Formula; Symmetry; System; Theory; Remark; Result; experiment
NiAg; R-3m; -; PBE; doubtful; mean density of states in a window of roughly ±0.2 eV centred on EF 1.119 states/eV per atom; -
sodium niobium oxide; R3m; +1.6% uniaxial strain along [0001]; PBEsol; -; average Poisson strain -0.426 %; -
full-Heusler Ni₂MnSn; -; -; PBEsol; -; formation energy -0.2 eV per atom; formation enthalpy = -119 kJ/mol (give or take 0.03, by high-temperature direct reaction calorimetry)
TiTaRuCu; F-43m; -; r²SCAN; -; "mean density of states in a window of roughly ±0.2 eV centred on EF 0.672 states/eV per atom; mean Fermi velocity ⟨vF⟩ 2.687 10⁵ m/s"; -
Si₂GeO₆; C222; -3% biaxial strain in the (100) plane; CHGNet 0.3.0 (machine-learned potential); -; cell volume per atom 14 Å3/atom; -
MgSnAs2; P3m1; -; revPBE; -; lowest ω_opt(Γ) (< 0 if imaginary) 55.25 1/cm; -
PbSi5N8; Pm; -; PBE; doubtful; formation energy -0.6 eV per atom; -
GaSe; -; sheet, -3% uniaxial strain in its plane, at right angles to a shortest lattice vector; HSE06@PBE; -; ionization energy 6.3 eV; -
TaNb₃W₄Mo₄; Cm; -; SevenNet-0 (machine-learned potential); -; cell volume per atom 17 Å3/atom; -
ScGe₂SbTe₅; P3m1; -; LDA; -; calculated direct band gap 0.379 eV; -
hcp niobium metal; -; -; revPBE; -; "mean density of states in a window of roughly ±0.2 eV centred on EF 1.421 states/eV per atom; mean Fermi velocity ⟨vF⟩ 4.774 10⁵ m/s"; -
HfSnGe₂O₈; Cmm2; -; PBE; -; calculated E_gap 1.8 eV; -
TaWS3Se; -; sheet, -1% uniaxial strain in its plane, at right angles to a shortest lattice vector; PBEsol; -; "mean density of states in a window of roughly ±0.2 eV centred on EF 0.501 states/eV per atom; strain energy Es 1.188 meV/atom; uniaxial membrane stress (negative in compression) -1.180 N/m"; -
HfZr₂Se₆; C2/m; +2.4% uniaxial strain along [100], other dimensions held; HSE06@PBE; -; calculated direct band gap 1.275 eV; -
B2 MgAg; Pm-3m; at 16 GPa; PET-OMat-S (machine-learned potential); -; cell volume per atom 16 Å3/atom; MgAg (Pm-3m) at ambient pressure: volume = 17.64 Å³/atom (diffraction)
Ta₆CN₂; P312; -0.8% biaxial strain in the (10-10) plane; r²SCAN; -; calculated E_gap 0.0 eV; -
Ta₂PtCu; P4/mmm; -; LDA (VWN); doubtful; mean Fermi velocity ⟨vF⟩ 3.585 10⁵ m/s; -
Hg₂STe; R3m; -; PBEsol; -; "mean density of states in a window of roughly ±0.2 eV centred on EF 0.080 states/eV per atom; Hill shear modulus 13.24 GPa; E_VRH 36.37 GPa; C11 69.67 GPa; C12 36.75 GPa; C13 34.87 GPa"; -
Co₂ZrSnH₆; Amm2; spins alternating (100) planes; optB86b-vdW; doubtful: it includes the strain energy of another functional's geometry; energy relative to the ferromagnetically initialized state -0.07 meV per Co atom; -
Ga₄Al₂P₅As; Pmm2; at 1 GPa; PBEsol; -; "lattice constant a 3.864 angstrom; unit-cell parameter b 3.865 angstrom; c lattice constant 16.38 angstrom; density ρ 3.820 g/cc; average nearest-neighbor distance ⟨dNN⟩ 2.360 angstrom; minimum first-shell coordination distance d_min of Ga 2.353 angstrom"; -
Ca₂TiRuO₆; I4/m; -; SevenNet-l3i5 (machine-learned potential); -; cell volume per atom 12 Å3/atom; -
Sn₂Te₃S; Cm; -; r2SCAN+D3(BJ); -; cell volume per atom 30 Å3/atom; -
lanthanum tantalate; P-4m2; -; PBE; -; cell volume per atom 13 Å3/atom; LaTaO4 (Cmc21): volume = 13.61 Å³/atom (diffraction)
Ga4As3N; P-43m; -; PBEsol; -; cell volume per atom 19 Å3/atom; -